{"formula": "Cs3VO(CO3)(O2)2", "sg": "Cm, No. 8", "case": "T/K = 300", "xc": "DFT (r2SCAN)", "lattice contribution to the thermal conductivity parallel to a [W/mK]": 0.47, "c-axis lattice thermal conductivity [W/mK]": 0.64}
{"formula": "SrMg2(PO4)2", "sg": "P-3, No. 147", "case": "T/K = 300", "xc": "DFT (r2SCAN)", "lattice contribution to the thermal conductivity parallel to a [W/mK]": 2.3, "κ_lat (b axis) [W/mK]": 2.3, "c-axis lattice thermal conductivity [W/mK]": 2.1}
{"formula": "monoclinic InPO4·2H2O", "case": "T/K = 300", "xc": "DFT (r2SCAN)", "lattice contribution to the thermal conductivity parallel to a [W/mK]": 2.3, "κ_lat (b axis) [W/mK]": 2.2}
{"formula": "AgP2O6", "sg": "Cmcm, No. 63", "case": "T/K = 600", "xc": "DFT (r2SCAN)", "lattice contribution to the thermal conductivity parallel to a [W/mK]": 1.8, "κ_lat (b axis) [W/mK]": 2.0, "c-axis lattice thermal conductivity [W/mK]": 4.7}
{"formula": "Ag3Ge5P6", "sg": "I-43m, No. 217", "case": "T/K = 300", "xc": "DFT (r2SCAN)", "phonon thermal conductivity [W/mK]": 0.72, "lattice thermal conductivity at a grain size of 100 nm [W/mK]": 0.69, "thermal diffusivity of the lattice [mm²/s]": 0.38, "experiment": "thermal conductivity 1.2 W/(m K) (300 K, lattice part, approximate value)"}
{"formula": "CuRhF6", "sg": "R-3, No. 148", "case": "T/K = 600", "xc": "DFT (r2SCAN)", "lattice contribution to the thermal conductivity parallel to a [W/mK]": 4.4, "κ_lat (b axis) [W/mK]": 4.4, "c-axis lattice thermal conductivity [W/mK]": 6.5}
{"formula": "defect wurtzite C2HN3", "case": "T/K = 600", "xc": "DFT (r2SCAN)", "c-axis lattice thermal conductivity [W/mK]": 61}
{"formula": "quadruple perovskite CaCu3Ti4O12", "case": "T/K = 300", "xc": "DFT (r2SCAN)", "phonon thermal conductivity [W/mK]": 6.6, "lattice thermal conductivity at a grain size of 100 nm [W/mK]": 5.3, "thermal diffusivity of the lattice [mm²/s]": 2.1}
{"formula": "Ba3Rh(CN)3", "sg": "P6_3/m, No. 176", "case": "T/K = 300", "xc": "DFT (r2SCAN)", "phonon thermal conductivity [W/mK]": 2.2, "lattice contribution to thermal conductivity in the isotopically pure limit [W/mK]": 2.3, "lattice thermal conductivity at a grain size of 100 nm [W/mK]": 1.6, "thermal diffusivity of the lattice [mm²/s]": 1.5, "specific-heat-weighted anharmonic phonon linewidth in percent of frequency": 2.1}
{"formula": "KAlP4O12", "sg": "C2/m", "case": "at 300 K", "xc": "DFT (r2SCAN)", "phonon thermal conductivity [W/mK]": 2.1, "lattice contribution to thermal conductivity in the isotopically pure limit [W/mK]": 2.1, "lattice thermal conductivity at a grain size of 100 nm [W/mK]": 1.9, "thermal diffusivity of the lattice [mm²/s]": 1.2, "specific-heat-weighted anharmonic phonon linewidth in percent of frequency": 2.1}
{"formula": "K3Co2F7", "sg": "C2, No. 5", "case": "T/K = 300", "xc": "r2SCAN+U", "lattice contribution to the thermal conductivity parallel to a [W/mK]": 1.4, "κ_lat (b axis) [W/mK]": 2.4, "c-axis lattice thermal conductivity [W/mK]": 2.4}
{"formula": "IrAs3", "sg": "Im-3", "case": "at 300 K", "xc": "DFT (r2SCAN)", "phonon thermal conductivity [W/mK]": 25, "lattice thermal conductivity at a grain size of 100 nm [W/mK]": 8.7, "thermal diffusivity of the lattice [mm²/s]": 13, "% of heat-carrying phonon scattering from 4ph processes": 2, "100 × κC/(κP + κC)": 1, "experiment": "thermal conductivity 9 W/(m K) (skutterudite, 300 K)"}
{"formula": "TeS", "sg": "P1, No. 1", "case": "T/K = 300", "xc": "r2SCAN+rVV10", "lattice contribution to the thermal conductivity parallel to a [W/mK]": 1.3, "κ_lat (b axis) [W/mK]": 1.1, "c-axis lattice thermal conductivity [W/mK]": 2.2}
{"formula": "Y(SeO4)F", "sg": "C2/m, No. 12", "case": "T/K = 300", "xc": "DFT (r2SCAN)", "lattice contribution to the thermal conductivity parallel to a [W/mK]": 3.3, "κ_lat (b axis) [W/mK]": 2.6, "c-axis lattice thermal conductivity [W/mK]": 2.9}
{"formula": "Na4RuH6", "sg": "R-3c, No. 167", "case": "T/K = 300", "xc": "DFT (r2SCAN)", "phonon thermal conductivity [W/mK]": 2.8, "lattice contribution to thermal conductivity in the isotopically pure limit [W/mK]": 2.8, "thermal diffusivity of the lattice [mm²/s]": 1.4}
{"formula": "RbWO(P2O7)", "sg": "P2_1/c, No. 14", "case": "T/K = 300", "xc": "r2SCAN+U", "phonon thermal conductivity [W/mK]": 0.99, "lattice contribution to thermal conductivity in the isotopically pure limit [W/mK]": 1.0, "lattice thermal conductivity at a grain size of 100 nm [W/mK]": 0.92, "thermal diffusivity of the lattice [mm²/s]": 0.53, "specific-heat-weighted anharmonic phonon linewidth in percent of frequency": 2.8}
{"formula": "SrSO4", "sg": "P2_1/c, No. 14", "case": "T/K = 300", "xc": "DFT (r2SCAN)", "phonon thermal conductivity [W/mK]": 2.0, "lattice contribution to thermal conductivity in the isotopically pure limit [W/mK]": 2.0, "lattice thermal conductivity at a grain size of 100 nm [W/mK]": 1.7, "thermal diffusivity of the lattice [mm²/s]": 0.94, "specific-heat-weighted anharmonic phonon linewidth in percent of frequency": 2.2, "experiment": "SrSO4 (celestite, Pnma): thermal conductivity 1.88 W/(m K) (single crystal, 273 K, crystal orientation unknown)"}
{"formula": "KCr(SO4)2", "sg": "P-3, No. 147", "case": "T/K = 300", "xc": "r2SCAN+U", "phonon thermal conductivity [W/mK]": 2.5, "lattice contribution to thermal conductivity in the isotopically pure limit [W/mK]": 2.5, "specific-heat-weighted anharmonic phonon linewidth in percent of frequency": 2.8}
{"formula": "MnMoTeO6", "sg": "P2_12_12, No. 18", "case": "T/K = 300", "xc": "r2SCAN+U+rVV10", "phonon thermal conductivity [W/mK]": 2.3, "lattice contribution to thermal conductivity in the isotopically pure limit [W/mK]": 2.3, "lattice thermal conductivity at a grain size of 100 nm [W/mK]": 1.9, "thermal diffusivity of the lattice [mm²/s]": 0.95, "volumetric specific heat at constant volume [MJ/(m³ K)]": 2.39, "specific-heat-weighted anharmonic phonon linewidth in percent of frequency": 3.5}
{"formula": "Ho3Ga5O12", "sg": "Ia-3d, No. 230", "case": "T/K = 300", "xc": "DFT (r2SCAN)", "phonon thermal conductivity [W/mK]": 6.6, "lattice thermal conductivity at a grain size of 100 nm [W/mK]": 3.2, "thermal diffusivity of the lattice [mm²/s]": 2.4, "experiment": "thermal conductivity 6.5 W/(m K) (300 K)"}
{"formula": "alpha-Cu2V2O7", "case": "T/K = 300", "xc": "DFT (r2SCAN)", "lattice contribution to the thermal conductivity parallel to a [W/mK]": 1.6, "κ_lat (b axis) [W/mK]": 1.3, "c-axis lattice thermal conductivity [W/mK]": 2.1}
{"formula": "Ni(ClO4)2", "sg": "R-3, No. 148", "case": "T/K = 300", "xc": "r2SCAN+rVV10", "lattice contribution to the thermal conductivity parallel to a [W/mK]": 3.8, "κ_lat (b axis) [W/mK]": 3.8, "c-axis lattice thermal conductivity [W/mK]": 1.4}
{"formula": "Sn3W(PO4)6", "sg": "R3, No. 146", "case": "T/K = 300", "xc": "DFT (r2SCAN)", "lattice contribution to the thermal conductivity parallel to a [W/mK]": 1.5, "κ_lat (b axis) [W/mK]": 1.5, "c-axis lattice thermal conductivity [W/mK]": 1.2}
{"formula": "CuFe2(AsO4)2(OH)2", "sg": "P-1", "case": "at 300 K", "xc": "r2SCAN+U", "lattice contribution to the thermal conductivity parallel to a [W/mK]": 4.6, "κ_lat (b axis) [W/mK]": 6.1, "c-axis lattice thermal conductivity [W/mK]": 4.9}
{"formula": "Ga2TiO5", "sg": "C2/c, No. 15", "case": "T/K = 300", "xc": "DFT (r2SCAN)", "lattice contribution to the thermal conductivity parallel to a [W/mK]": 2.5, "κ_lat (b axis) [W/mK]": 2.6, "c-axis lattice thermal conductivity [W/mK]": 3.0}
{"formula": "LiNO3", "sg": "R-3c, No. 167", "case": "T/K = 300", "xc": "DFT (r2SCAN)", "phonon thermal conductivity [W/mK]": 3.0, "lattice contribution to thermal conductivity in the isotopically pure limit [W/mK]": 3.0, "lattice thermal conductivity at a grain size of 100 nm [W/mK]": 2.8, "thermal diffusivity of the lattice [mm²/s]": 1.1, "specific-heat-weighted anharmonic phonon linewidth in percent of frequency": 4.0, "experiment": "thermal conductivity 1.35 W/(m K)"}
{"formula": "monoclinic BaCO3", "sg": "P21/m", "case": "at 300 K", "xc": "DFT (r2SCAN)", "phonon thermal conductivity [W/mK]": 2.3, "lattice contribution to thermal conductivity in the isotopically pure limit [W/mK]": 2.4, "lattice thermal conductivity at a grain size of 100 nm [W/mK]": 1.9, "thermal diffusivity of the lattice [mm²/s]": 1.3, "specific-heat-weighted anharmonic phonon linewidth in percent of frequency": 3.2, "experiment": "BaCO3 (Pnma): thermal conductivity 2.3 W/(m K) (polycrystal, 99% dense, 308 K, steady state)"}
{"formula": "CaB2S4", "sg": "Pbcn, No. 60", "case": "T/K = 300", "xc": "DFT (r2SCAN)", "lattice contribution to the thermal conductivity parallel to a [W/mK]": 0.93, "κ_lat (b axis) [W/mK]": 3.2, "c-axis lattice thermal conductivity [W/mK]": 0.83}
{"formula": "RbZn2(HPO4)(PO4)", "sg": "P-1, No. 2", "case": "T/K = 300", "xc": "DFT (r2SCAN)", "phonon thermal conductivity [W/mK]": 1.1, "lattice contribution to thermal conductivity in the isotopically pure limit [W/mK]": 1.1, "lattice thermal conductivity at a grain size of 100 nm [W/mK]": 0.95, "thermal diffusivity of the lattice [mm²/s]": 0.60, "specific-heat-weighted anharmonic phonon linewidth in percent of frequency": 4.1}
{"formula": "CuAuF6", "sg": "R-3, No. 148", "case": "T/K = 300", "xc": "DFT (r2SCAN)", "phonon thermal conductivity [W/mK]": 6.9, "lattice contribution to thermal conductivity in the isotopically pure limit [W/mK]": 6.9, "lattice thermal conductivity at a grain size of 100 nm [W/mK]": 5.2, "thermal diffusivity of the lattice [mm²/s]": 2.5, "volumetric specific heat at constant volume [MJ/(m³ K)]": 2.74, "specific-heat-weighted anharmonic phonon linewidth in percent of frequency": 3.2}
{"formula": "ScNb3(PO4)6", "sg": "R3, No. 146", "case": "T/K = 300", "xc": "DFT (r2SCAN)", "lattice contribution to the thermal conductivity parallel to a [W/mK]": 2.0, "κ_lat (b axis) [W/mK]": 2.0, "c-axis lattice thermal conductivity [W/mK]": 1.7}
{"formula": "juangodoyite Na2Cu(CO3)2", "sg": "P2_1/c, No. 14", "case": "T/K = 300", "xc": "DFT (r2SCAN)", "c-axis lattice thermal conductivity [W/mK]": 1.8}